Within BLYP+D3, chalcopyrite zinc tin antimonide (under uniaxial strain of +1.6% in the [001] direction) (remark: doubtful: the differences between the cells may be largely numerical noise or rounding; without LO-TO splitting) is found to have a maximum zone-center phonon frequency (no LO-TO splitting) of 197 cm⁻¹.

Within PET-OMAD-S (machine-learned potential), GaAlN2 (space group P3m1) (remark: without LO-TO splitting) is found to have a maximum zone-center phonon frequency (no LO-TO splitting) of 692 cm⁻¹.

NiFe2Co (space group P-6m2) was studied in MEAM (force field) (remark: without LO-TO splitting), where its maximum zone-center phonon frequency (no LO-TO splitting) equals 298 cm⁻¹.

ZrGeSiO6 (space group P2) was studied in SevenNet-0 (machine-learned potential) (remark: without LO-TO splitting), where its maximum zone-center phonon frequency (no LO-TO splitting) equals 1053 cm⁻¹.

Within DFT (LDA), a two-dimensional (2D) nanosheet of Sn₂GeSe₆ (remark: without LO-TO splitting) is found to have a maximum zone-center phonon frequency (no LO-TO splitting) of 281 cm⁻¹.

In experiments on ZnO (P63mc), the highest zone-centre phonon is 552 cm⁻¹ (the silent B1 mode, at 10 K, by inelastic neutron scattering, on a single crystal). Within SevenNet-l3i5+D3(BJ) (machine-learned potential), rock-salt zinc(II) oxide (space group #225) (under uniaxial strain of +1% in the [110] direction) (remark: without LO-TO splitting) is found to have a maximum zone-center phonon frequency (no LO-TO splitting) of 236 cm⁻¹.

WMoSe4 (space group P-6m2) (+3.6% biaxial strain in the (0001) plane) was studied in GFN1-xTB (tight binding) (remark: without LO-TO splitting), where its maximum zone-center phonon frequency (no LO-TO splitting) equals 289 cm⁻¹.

Within SevenNet-l3i5 (machine-learned potential), HfZr₂TaO₈ (space group #38) (remark: without LO-TO splitting) is found to have a maximum zone-center phonon frequency (no LO-TO splitting) of 598 cm⁻¹.

ZrTiPd₂Sn₂ (space group #115) (under 4 GPa) was studied in DFT-PBE (remark: without LO-TO splitting), where its maximum zone-center phonon frequency (no LO-TO splitting) equals 226 cm⁻¹.

Within DFT (LDA), a two-dimensional (2D) nanosheet of CdCl₂ (cadmium(II) chloride) (biaxial in-plane strain ε = +0.8%) (remark: without LO-TO splitting) is found to have a maximum zone-center phonon frequency (no LO-TO splitting) of 237 cm⁻¹.

When AlN (F-43m) is measured, the highest zone-centre phonon is 646 cm⁻¹ (film, infrared spectroscopic ellipsometry). w-aluminium nitride (in the unit cell of GaN) was studied in DFT-PBE (remark: without LO-TO splitting), where its maximum zone-center phonon frequency (no LO-TO splitting) equals 632 cm⁻¹.

As measured, CrBr3 (R-3) has a highest zone-centre phonon of 278 cm⁻¹ (rhombohedral BiI3 type, single crystal, Raman spectroscopy). CrBr₃ (chromium(III) bromide) (space group #148) was studied in rVV10 (remark: without LO-TO splitting), where its maximum zone-center phonon frequency (no LO-TO splitting) equals 283 cm⁻¹.

Within r2SCAN+rVV10, YGaInN₃ (space group #156) (remark: without LO-TO splitting) is found to have a maximum zone-center phonon frequency (no LO-TO splitting) of 612 cm⁻¹.

Within PET-OMAD-S (machine-learned potential), fluorite-type CoSi2 (space group Fm-3m) (remark: without LO-TO splitting) is found to have a maximum zone-center phonon frequency (no LO-TO splitting) of 340 cm⁻¹.

SnTeO₄ (space group #65) was studied in SevenNet-0 (machine-learned potential) (remark: without LO-TO splitting), where its maximum zone-center phonon frequency (no LO-TO splitting) equals 649 cm⁻¹.

Within MEAM (force field), MnFeNi₆ (space group #123) (remark: without LO-TO splitting) is found to have a maximum zone-center phonon frequency (no LO-TO splitting) of 306 cm⁻¹.

Within PET-MAD-S 1.6 (machine-learned potential), In2Ga2N3F3 (space group R3) (remark: without LO-TO splitting) is found to have a maximum zone-center phonon frequency (no LO-TO splitting) of 761 cm⁻¹.

Tl2ClBr (space group P4/mmm) was studied in MACE-MPA-0 (machine-learned potential) (remark: without LO-TO splitting), where its maximum zone-center phonon frequency (no LO-TO splitting) equals 125 cm⁻¹.

Within SevenNet-0 (machine-learned potential), Ti₄Cr₂CN (space group #164) (remark: without LO-TO splitting) is found to have a maximum zone-center phonon frequency (no LO-TO splitting) of 594 cm⁻¹.

Measurements on Si0.5Ge0.5 (diamond-type random alloy, Fd-3m) find a highest zone-centre phonon of 490 cm⁻¹ (film, 300 K, Raman scattering). Within DFT-PBEsol, zinc-blende Si₀.₅Ge₀.₅ (biaxial ε_∥ = +3.6%, (110) plane) (remark: without LO-TO splitting) is found to have a maximum zone-center phonon frequency (no LO-TO splitting) of 393 cm⁻¹.

A two-dimensional (2D) nanosheet of CdGeCl₆ was studied in MACE-MPA-0 (machine-learned potential) (remark: without LO-TO splitting), where its maximum zone-center phonon frequency (no LO-TO splitting) equals 299 cm⁻¹.

NiCuAl₂ (space group #123) (+3.6% biaxial (001) strain at constant perpendicular cell length) was studied in MACE-MPA-0 (machine-learned potential) (remark: without LO-TO splitting), where its maximum zone-center phonon frequency (no LO-TO splitting) equals 286 cm⁻¹.

Within vdW-DF-cx, θ-CuGa₂ (biaxial ε_∥ = -2.25%, (001) plane) (remark: without LO-TO splitting) is found to have a maximum zone-center phonon frequency (no LO-TO splitting) of 234 cm⁻¹.

In the lab, unstrained GeTe (rhombohedral, R3m) shows a highest zone-centre phonon of 122 cm⁻¹ (A1 mode, Raman). alpha-germanium monotelluride (space group #160) (under uniaxial strain of +1.5% in the [11-20] direction) was studied in PET-MAD-S 1.6 (machine-learned potential) (remark: without LO-TO splitting), where its maximum zone-center phonon frequency (no LO-TO splitting) equals 146 cm⁻¹.

ZnSiO3 (space group R32) was studied in MACE-MPA-0 (machine-learned potential) (remark: without LO-TO splitting), where its maximum zone-center phonon frequency (no LO-TO splitting) equals 784 cm⁻¹.

HfSnSe4 (space group Imma) was studied in PET-OMAD-S (machine-learned potential) (remark: without LO-TO splitting), where its maximum zone-center phonon frequency (no LO-TO splitting) equals 223 cm⁻¹.

AlB2-type magnesium diboride was studied in MS2 (remark: without LO-TO splitting), where its maximum zone-center phonon frequency (no LO-TO splitting) equals 727 cm⁻¹.

Within PET-OMat-S (machine-learned potential), ordered K₁.₅Li₁.₅Bi (space group #187) (remark: without LO-TO splitting) is found to have a maximum zone-center phonon frequency (no LO-TO splitting) of 221 cm⁻¹.

Within DFT-PBEsol, LiGa (space group Fd-3m) (remark: without LO-TO splitting) is found to have a maximum zone-center phonon frequency (no LO-TO splitting) of 368 cm⁻¹.

Within MACE-MPA-0 (machine-learned potential), ScAlO₃ (scandium orthoaluminate) (space group #12) (remark: without LO-TO splitting) is found to have a maximum zone-center phonon frequency (no LO-TO splitting) of 742 cm⁻¹.

Experiment gives unstrained CdO (rocksalt, Fm-3m) a highest zone-centre phonon of 262 cm⁻¹ (infrared measurements). Within PET-OMat-S (machine-learned potential), zinc-blende cadmium(II) oxide (+1.5% biaxial (001) strain at constant perpendicular cell length) (remark: without LO-TO splitting) is found to have a maximum zone-center phonon frequency (no LO-TO splitting) of 297 cm⁻¹.

In the lab, BAs (zinc blende, F-43m) shows a highest zone-centre phonon of 698 cm⁻¹ (single crystal, 294 K, Raman spectroscopy). Within PW91, wurtzite BAs (space group P63mc) (remark: without LO-TO splitting) is found to have a maximum zone-center phonon frequency (no LO-TO splitting) of 685 cm⁻¹.